Calculations on Ga5AlN6 (R3) (+0.5% uniaxial strain along [0001]) with r²SCAN yield a mean ε_trans of -0.095 %.
Calculations on NaTlSb2S4 (C2/m) with GGA-PBEsol yield a volume of 23.8 Å3/atom.
Calculations on cobalt blue (CoAl2O4) (+3.6% biaxial strain in the (001) plane) with r²SCAN (remark: without LO-TO splitting) yield a maximum zone-center phonon frequency (no LO-TO splitting) of 751 cm-1. In the lab, unstrained CoAl2O4 (Fd-3m) shows a highest zone-centre phonon of 755 cm⁻¹ (single crystal, Raman).
Calculations on FePt2Ni (P4/mmm) (+2.25% shear strain between [100] and [001]) with PET-OMat-S (machine-learned potential) yield an elastic strain energy of 2.546 meV per atom and a shearing stress (τ) of 2.643 GPa.